First-principles data

DFT-PBE run on Li6O2ClBr [P4/mmm, tetragonal] (remark: doubtful) finished: hole conductivity effective mass (directional harmonic mean) = 1.171 m_0
DFT (r2SCAN) run on orthorhombic PbHfO3 [Pbam, orthorhombic] (remark: doubtful) finished: hole conductivity effective mass (directional harmonic mean) = 0.733 m_0
GLLB-SC run on MoO3, freestanding sheet finished: hole conductivity effective mass (directional harmonic mean) = 1.380 m_0
DFT (r2SCAN) run on GeTiO4 [Cmmm, orthorhombic] finished: hole conductivity effective mass (directional harmonic mean) = 1.663 m_0
MS2 run on KF [Fm-3m], at 8 GPa (remark: doubtful) finished: hole conductivity effective mass (directional harmonic mean) = 2.387 m_0
DFT-PBE run on BePdF6 [R-3, rhombohedral] finished: hole conductivity effective mass (directional harmonic mean) = 3.164 m_0
SCAN run on W4S5Se3 [Pm], +1% biaxial strain in the (001) plane finished: hole conductivity effective mass (directional harmonic mean) = 0.707 m_0
DFT-PBEsol run on Hg2Mg3S4Se [R3m, rhombohedral] (remark: doubtful: the gap is so narrow that the bands may be inverted) finished: hole conductivity effective mass (directional harmonic mean) = 0.172 m_0
DFT-PBEsol run on ZrS2 [P-3m1, trigonal], -1.5% (0001) biaxial strain finished: hole conductivity effective mass (directional harmonic mean) = 0.565 m_0
rVV10 run on Hf3ZrS8 [P-3m1] finished: hole conductivity effective mass (directional harmonic mean) = 0.699 m_0
LAK run on ilmenite-type MnGeO3 [R-3], at 5 GPa finished: hole conductivity effective mass (directional harmonic mean) = 2.673 m_0, maximum local spin moment = 4.502 μ_B [experimental value: MnGeO3 (R-3): ordered moment = 4.6 μB (for Mn, at 4.2 K, by neutron diffraction, on a powder)]
DFT-PBEsol run on SnSi6C7 [R3m, rhombohedral], +3% (0001) biaxial strain finished: hole conductivity effective mass (directional harmonic mean) = 0.640 m_0, E(ε) − E(0) = 30.54 meV atom⁻¹, avg. in-plane stress (+ = tension) = 13.94 GPa